Calculated properties

Q: What does r2SCAN+U give for VMo(BO3)2 (R-3, No. 148)?
A: The maximum local moment m_max is 1.84 Bohr magnetons, the magnetization is 0.61 T and the E(lowest non-FM order) − E(FM) is 3 meV per magnetic atom.

Task: estimate the DFT-PBE result for GdRhPdSn (F-43m, No. 216).
Answer: atomic volume 19.4 Å^3/atom

Q: What does DFT-r2SCAN give for LiFe(CN2)2 (Pnnm)?
A: The maximum altermagnetic splitting ΔE_max is 0.46 eV, the mean altermagnetic band splitting is 0.088 eV and the energy of the lowest non-altermagnetic order relative to the lowest altermagnetic order is 44.2 meV per magnetic atom.

Q: What does r2SCAN+rVV10 give for MoBrF2 (C2/m, No. 12)?
A: The maximum local moment m_max is 1.31 Bohr magnetons, the magnetization is 0.00 T and the E(lowest non-FM order) − E(FM) is -208 meV per magnetic atom.

When Cu2ZnGeSe4 (I-42m) is measured, the density is 5.54 g/cm³ (tetragonal stannite, calculated from X-ray cell).
Task: estimate the DFT-r2SCAN result for stannite Cu2ZnGeSe4 (I-42m, No. 121).
Answer: ρ 5.54 g/cm³, formation energy ΔE_cp relative to the most competing phases 8 meV atom⁻¹ and cohesive energy (E_coh) 3.34 eV/atom

Task: estimate the DFT-r2SCAN result for LuB2C2 (I4/mcm, No. 140).
Answer: ρ 7.54 g/cm³, formation energy ΔE_cp relative to the most competing phases 47 meV atom⁻¹, cohesive energy (E_coh) 6.85 eV/atom and density of states at the Fermi level 0.17 per eV per atom

Task: estimate the r2SCAN+rVV10 result for CaBiBr2 (P-3m1, No. 164).
Answer: atomic volume 34.0 Å^3/atom

Q: What does r2SCAN+rVV10 give for K3O(N3) (Cc, No. 9)?
A: The ρ is 2.17 g/cm³ and the cohesive energy (E_coh) is 3.49 eV/atom.

Task: estimate the a Pourbaix diagram (r2SCAN+rVV10, with tabulated energies of ions and oxides) result for Bi2Te3 (C2/m, No. 12).
Answer: worst-case fractional loss of atoms except O and H by dissolution or volatilisation at pH 7 for potentials from −0.7 to 0.7 V 60 %, volume of oxygen-bearing solid products relative to the original volume at the maximum Pourbaix decomposition energy (pH 7, −0.7 to 0.7 V) 0.7 and largest thermodynamic driving force for aqueous decomposition at pH 7 over the −0.7 to 0.7 V potential window 0.95 eV/atom

Task: estimate the a Pourbaix diagram (r2SCAN, with tabulated energies of ions and oxides) result for ScNiAs (R3m) (pH: 7).
Answer: ΔG_pbx (pH 7, 1.23 V) 4.69 eV/atom, fraction of atoms, not counting oxygen and hydrogen, that pass into solution or the gas phase at pH 7 and a potential of 1.23 V 33 % and volume of O-bearing solid corrosion products normalized to the volume of material consumed (pH 7, 1.23 V) 2.1

Q: What does DFT-HSE06 give for Rb2NiP2 (Imma, No. 74)?
A: The theoretical band-gap energy is 0.00 eV.

Measurements on Ti5Ga3 (P63/mcm) find a volume of 16.55 Å³/atom (diffraction).
Task: estimate the DFT (LDA) result for Ti5Ga3 (I4/mcm, No. 140) (compare: elements).
Answer: LDA equilibrium volume 15.19 Å^3/atom, E_f (LDA) -0.467 eV/atom and largest atomic magnetic moment in the local density approximation 0.00 Bohr magnetons

Q: What does DFT-r2SCAN give for Mo2CoB2 (P4/mbm, No. 127)?
A: The ρ is 8.78 g/cm³, the formation energy ΔE_cp relative to the most competing phases is 78 meV atom⁻¹, the cohesive energy (E_coh) is 6.06 eV/atom and the density of states at the Fermi level is 0.55 per eV per atom.

Q: What does DFT-r2SCAN give for BaRu2B2 (I4/mmm, No. 139)?
A: The magnetic moment is 0.00 Bohr magnetons per atom.

Experiment gives Bi2GeTe4 (R-3m) a density of 7.54 g/cm³ (hexagonal, experimental density).
Task: estimate the r2SCAN+rVV10 result for Bi2GeTe4 (R-3m).
Answer: ρ 7.31 g/cm³ and cohesive energy (E_coh) 2.93 eV/atom

Q: What does DFT-HSE06 give for TlFeS2 (Ima2, No. 46)?
A: The enthalpy of formation is -0.57 eV/atom.

In the lab, SrMgF4 (P21) shows a volume of 13.31 Å³/atom (298 K, diffraction).
Task: estimate the r2SCAN+rVV10 result for SrMgF4 (Cmc21).
Answer: atomic volume 13.1 Å^3/atom

Q: What does DFT-r2SCAN give for Be4MoO3N2 (Pmn2_1, No. 31)?
A: The magnetic moment is 0.00 Bohr magnetons per atom.

Task: estimate the DFT-r2SCAN result for AgNi2Cl6 (C2/m, No. 12).
Answer: ρ 3.64 g/cm³, formation energy ΔE_cp relative to the most competing phases 26 meV atom⁻¹, cohesive energy (E_coh) 3.08 eV/atom and density of states at the Fermi level 0.24 per eV per atom

Task: estimate the DFT-PBE result for LaCoC (P4_2/mmc, No. 131).
Answer: enthalpy of formation -0.17 eV/atom

Task: estimate the DFT-r2SCAN result for KCuF4 (C2/m, No. 12).
Answer: enthalpy of formation -2.16 eV/atom

Q: What does r2SCAN+U give for Li2CoSiO4 (I-42m, No. 121)?
A: The atomic volume is 10.1 Å^3/atom.

Q: What does DFT-HSE06 give for Rb3KO2 (R3m, No. 160)?
A: The theoretical band-gap energy is 2.69 eV.

Q: What does DFT-r2SCAN give for LiCuZr2S4 (P2/m, No. 10)?
A: The magnetic moment is 0.00 Bohr magnetons per atom.